DFT results

BaSc2ZrO6 in R32 was studied in SevenNet-l3i5 (machine-learned potential), where its energy of formation equals -3.15 eV/atom.

Cu2InAlSe4 in No. 164 (+1.5% strain applied along the [11-20] axis) was studied in LDA, where its calculated smallest direct gap equals 0.709 eV.

Within PET-OMat-S (machine-learned potential), Ru4Pt in No. 139 is found to have a bulk modulus of 268 GPa.

In6AlGaS8 in No. 38 ((010) in-plane biaxial strain of -2.4%) was studied in r²SCAN, where its energy relative to the unstrained cell equals 5.971 meV/atom and its mean in-plane stress, positive in tension equals -1.536 GPa.

Within rVV10, 2H-tungsten ditelluride is found to have a density of 9.170 g/cm³, a mean distance to the nearest neighbour of 2.766 Å, a lattice constant a of 3.594 Å, a lattice constant c of 14.22 Å and a mean distance from the Te site to its 3 nearest neighbours of 2.766 Å. In experiments on WTe2 (Pmn21), the density is 9.4 g/cm³.

Within PET-OMat-S (machine-learned potential), Ba2OS in No. 166 ((0001) in-plane biaxial strain of +1%) is found to have a volume of 27.7 Å³/atom.

SnPb2Si3Ge6 in No. 157 ((0001) in-plane biaxial strain of -2.4%) was studied in MS2 (remark: doubtful), where its energy relative to the unstrained cell equals 13.21 meV/atom.

Within PBE, wurtzite aluminum arsenide in No. 186 is found to have a volume of 23.5 Å³/atom. In the lab, AlAs (F-43m) shows a volume of 22.67 Å³/atom (diffraction).

Within LAK, W3ReS2Se6 in No. 6 is found to have a density of states within about 0.4 eV of the Fermi level of 0.203 states/eV per atom.

Co3NiSi4 in R3 was studied in PBE, where its lattice constant a equals 6.277 Å, its lattice constant c equals 7.727 Å, its density equals 6.572 g/cm³, its mean distance to the nearest neighbour equals 2.325 Å, its shortest distance from Ni to its first shell of neighbours equals 2.350 Å and its longest distance from Ni to its first shell of neighbours equals 2.735 Å.

Within GFN1-xTB (tight binding), ordered Sn0.25Si0.75 in No. 160 is found to have a volume of 24.4 Å³/atom.

Mn2SnMoO7 in No. 8 was studied in LDA, where its energy of formation equals -1.79 eV/atom.

Within SevenNet-0 (machine-learned potential), NaFe4BiO8 in No. 160 (remark: not the ground state) is found to have a shear modulus (Hill average) of 26.91 GPa, a Young's modulus (Hill average) of 73.49 GPa, an elastic constant C11 of 169.3 GPa, an elastic constant C12 of 86.73 GPa, an elastic constant C13 of 65.26 GPa and an elastic constant C33 of 96.03 GPa.

Within r²SCAN, ordered Sc0.75Ga0.25N in No. 12 is found to have an energy of formation of -1.65 eV/atom.

Within PBEsol, rutile SnO2 in P42/mnm (+2.4% shear strain between [100] and [001]) (remark: without LO-TO splitting) is found to have a top optical phonon of 733 cm-1. Experimentally, unstrained SnO2 (rutile, P42/mnm) has a highest zone-centre phonon of 782 cm⁻¹ (single crystal, B2g, Raman active).

Al2Ge2O5 in No. 164 was studied in rev-vdW-DF2 (remark: doubtful: the gap is so narrow that the bands may be crossed or inverted), where its calculated smallest direct gap equals 0.624 eV.

Within WC, MgScS2I in I-4m2 is found to have a calculated band gap of 2.04 eV.

Within PBE, PbSrZr2O6 in No. 123 is found to have an energy of formation of -2.87 eV/atom.

Pb2SnZrO6 in P4/mmm was studied in HSE06, where its calculated band gap equals 3.62 eV.

Within PBE, LaIrGe3 in No. 107 (external pressure of 2 GPa) is found to have a calculated band gap of 0.00 eV. Experiment gives LaIrGe3 (I4mm) at ambient pressure a band gap of 0 eV (a metal, no gap).

Within PET-OMat-S (machine-learned potential), triiron aluminide in No. 225 (external pressure of 2.5 GPa) is found to have a volume of 11.5 Å³/atom.

Within HSE06@PBE, BaCaYAsO6 in No. 216 is found to have a calculated smallest direct gap of 5.168 eV.

Within PBEsol, tetragonal barium titanate in No. 99 ((100) in-plane biaxial strain of +1%) is found to have a calculated smallest direct gap of 2.266 eV. In the lab, unstrained BaTiO3 (tetragonal, P4mm) shows a smallest direct gap of 3.05 eV (single crystal, 298 K, from k^2 extrapolation, optical absorption edge).

Within MACE-MPA-0 (machine-learned potential), Cd4SSeTe2 in P3m1 (+2% uniaxial strain along [0001], other dimensions held) is found to have an energy relative to the unstrained cell of 2.577 meV/atom and a uniaxial stress, positive in tension of 1.258 GPa.

Within PBE, GaAl5N6 in No. 155 is found to have an energy of formation of -1.10 eV/atom.

Within PBE, Ba2ZrTiO6 in No. 123 (+2.4% strain applied along the [110] axis) (remark: doubtful) is found to have a mean electron mass of 0.74 m_e.

Within PBE, zinc-blende aluminum nitride (+2% equibiaxial strain in (111), other strain components zero) is found to have a calculated smallest direct gap of 3.500 eV. Measurements on AlN (F-43m) find a smallest direct gap of 5.93 eV (film, spectroscopic ellipsometry).

alpha-cobalt in No. 194 was studied in AM05, where its transverse speed of sound in a polycrystal equals 3.596 km/s and its elastic Debye temperature equals 549.0 K. Experimentally, Co (P63/mmc) has a transverse speed of sound of 3.1 km/s (293 K) and a Debye temperature of 401 K.

triiron silicide in No. 223 was studied in LDA, where its spin polarisation near the Fermi level equals 4.42 % and its largest spin moment on one atom equals 1.986 μB. When Fe3Si (DO3 ordered, Fm-3m) is measured, the ordered moment is 1.35 μB (for Fe, polarized neutron diffraction).

Within rev-vdW-DF2, SiSbI in No. 156 is found to have an energy of formation of 0.05 eV/atom.

Within PET-MAD-S 1.6 (machine-learned potential), sodium yttrium fluoride in No. 166 (+1% strain applied along the [0001] axis) is found to have an energy relative to the unstrained cell of 0.277 meV/atom and a uniaxial stress, positive in tension of 0.641 GPa.

HfTa2C3 in No. 139 was studied in r²SCAN, where its density of states within about 0.2 eV of the Fermi level equals 0.271 states/eV per atom.